crystal	space group	system	experimental value	functional	remark	result
wurtzite indium nitride	P63mc, no. 186	(0001)-plane biaxial strain: -1.2%	unstrained InN (wurtzite, P63mc): a = 3.54 Å (298 K), density = 6.88 g/cm³ (300 K)	DFT-PBE	-	length of lattice vector a 3.540 Å; c 5.841 Å; calculated density 6.751 g/cm^3; mean nearest-neighbor separation 2.171 Å; d_min(In–first shell) 2.171 Å; maximum first-shell In–neighbour separation r_max 2.187 Å
Pt2Mo-type Ni2Mo	-	-	-	DFT-PBEsol	-	theoretical energy band gap 0.00 eV
MnLaSi2	Cmcm, no. 63	-	-	DFT-PBE	-	maximum first-shell Mn–neighbour separation r_max 2.415 Å
PtZrS2Se2	P2/m, no. 10	-	-	DFT (LDA)	-	formation energy -0.91 eV atom⁻¹
indium antimonide	P4/mmm, no. 123	initial structure: P4/mmm	InSb (F-43m): volume = 34.12 Å³/atom (diffraction)	DFT-PBEsol	-	cell volume per atom 26.5 A^3/atom
WTa	Cmmm, no. 65	-	-	DFT-PBEsol	-	density of electronic states g(E) within roughly 0.2 eV on either side of the Fermi level 0.758 states/eV per atom; Fermi velocity averaged over the Fermi surface 6.349 10⁵ m/s
Ni3PdK2O6	C2/m, no. 12	-	-	PBE+U	-	length of lattice vector a 10.46 Å; unit-cell parameter b 6.079 Å; c 7.076 Å; ∠(a, c) of the conventional cell 119.4 °
CsCl-type MgPd	Pm-3m	+3% uniaxial strain along [001]	-	DFT (LDA)	doubtful	strain energy Es -4.290 meV per atom
ordered Mg0.25Cd0.25Zn0.5O	Pmm2, no. 25	(100)-plane biaxial strain: -3%	-	DFT (LDA)	without LO-TO splitting	highest-frequency Γ mode without LO–TO splitting 591 cm-1
Al2Ti5C3 MAX phase	-	(0001)-plane biaxial strain: +1.5%	-	PET-MAD-S 1.6 (machine-learned potential)	-	strain energy Es 6.225 meV per atom; average in-plane normal stress (+ tensile, − compressive) 4.990 GPa
ordered Sn0.5Ge2.5V2	Imm2, no. 44	cell parameters taken from SnSi4Ge5	-	DFT-PBEsol	doubtful	density of electronic states g(E) within roughly 0.2 eV on either side of the Fermi level 0.860 states/eV per atom; spin polarization near EF 11.81 %; largest on-site spin moment 1.039 μ_B
ScBN2	Pmmn, no. 59	-	-	DFT-PBE	-	cell volume per atom 9.8 A^3/atom